{"formula": "KSi2P3", "sg": "No. 15", "xc": "rev-vdW-DF2", "V/N [Å3/atom]": 22.5, "lab value": "volume 22.44 Å³/atom (296 K, diffraction)"}
{"formula": "LaNi", "sg": "Cmcm", "xc": "DFT-PBEsol", "V/N [Å3/atom]": 21.7}